First-principles data

compound, space group, system, expt., functional, remark, result
C54 TiSi2, -, "(010) slab, 8.3 Å thin film", TiSi2 (Fddd): work function 3.95 eV, AM05, -, work function Φ 4.31 eV
PbSrNb2O6, I-42m, "(100) slab, 8.6 Å thin film", -, GGA-PBE, -, average nearest-neighbor distance 2.080 Å; distance between the top and bottom atomic planes of the slab 8.576 Å; shortest interatomic distance 1.849 Å
TaC, -, "(001) surface slab, approx. thickness 13 Å, Nb instead of the outermost Ta", -, GGA-PBEsol, -, theoretical energy band gap 0.00 eV
HfTiC2, R-3m, "neutral Hf vacancy, 28-atom cell, from the pure elements", -, DFT-LDA, -, defect formation energy 9.42 eV
MgZnO2, P-4m2, -, -, GGA-PBE, -, bulk modulus 121 GPa
Al3N2As, Imm2, "(100) slab, 6.6 Å thin film", -, PBE+D3(BJ), -, theoretical energy band gap 1.81 eV
KLiTi4O8, F-43m, "neutral O_i center, relative to the pure elements, supercell of 28 atoms", -, MACE-MPA-0 (machine-learned potential), -, defect formation energy -3.80 eV
fcc NbH2, -, "neutral Vac_Nb center, 48-atom supercell", -, GGA-PBE, -, DOS within ~0.4 eV of EF 0.367 states/eV per atom
zinc blende CdSe, -, "(110) slab, 6.6 Å thin film", "CdSe (phase not stated): ionisation energy 6.62 eV (single crystal, (110) face, 1x1 surface)", GGA-PBE, -, ionization potential (IP) 5.64 eV
LaSbTe, P4/nmm, -, -, PET-MAD-S 1.6 (machine-learned potential), -, atomic volume 31.6 Å³ per atom
hafnon (HfSiO4), -, "(110) slab, 7.0 Å thin film", -, HSE06@PBE, -, ionization potential (IP) 9.13 eV
SnGeSi4O12, C2, -, -, HSE06@PBE, -, theoretical energy band gap 5.51 eV
MgZn2S2Se, P3m1, "P_Se center, biaxially strained by +1.5% in the ordered crystal's own (0001) plane, 1 out of 4", -, RPBE, "doubtful: the moment doesn't fit the electron count, so bands are partly filled on this k-mesh", net spin magnetisation per cell 0.556 μB; highest spin moment of any atom 0.235 μB
Si6C5Ge, Pmm2, -, -, r²SCAN, -, unit-cell edge length a 3.125 Å; cell length b 9.853 Å; c 4.531 Å
HfSSe, P21/m, -, -, PBE+D3(BJ), -, atomic volume 23.0 Å³ per atom
In2GaAlN4, Pm, -, -, r²SCAN, -, theoretical energy band gap 1.15 eV
HfVNiSi2, I-4m2, "(100) slab, 7.5 Å thin film", -, MACE-MPA-0 (machine-learned potential), -, surface energy γ 2.01 J/m²
ilmenite LiNbO3, -, -, volume 11.26 Å³/atom (diffraction), MACE-MPA-0 (machine-learned potential), -, atomic volume 11.7 Å³ per atom
SiO2, -, "(110) film, about 12 Å thick, with S for the outermost O", -, PBEsol+D3(BJ), -, theoretical energy band gap 3.10 eV
MgSnN2, P3m1, -, -, GGA-PBE, -, unit-cell edge length a 3.453 Å; c 5.596 Å; mass per unit volume 4.916 g/cm³; average nearest-neighbor distance 2.065 Å; shortest interatomic distance 2.012 Å
InAl5N6, P3m1, "C substituting for N (site 4 of 6), 1 in 24", -, r²SCAN, "doubtful: the moment doesn't fit the electron count, so bands are partly filled on this k-mesh", net spin magnetisation per cell 0.742 μB; highest spin moment of any atom 0.241 μB
Ca, -, "(110) surface slab, approx. thickness 14 Å, Ba instead of the outermost Ca", -, AM05, -, theoretical energy band gap 0.00 eV
InP, -, "(110) slab, 6.2 Å thin film", InP (F-43m): band gap 1.3 eV (p-type), GGA-PBEsol, -, theoretical minimum direct band gap 1.035 eV
ordered Sn0.5Ge0.5, R-3m, -, -, GGA-PBEsol, -, unit-cell edge length a 4.307 Å; c 21.49 Å; mass per unit volume 5.521 g/cm³; average nearest-neighbor distance 2.614 Å; d_min (non-H atoms only) 2.586 Å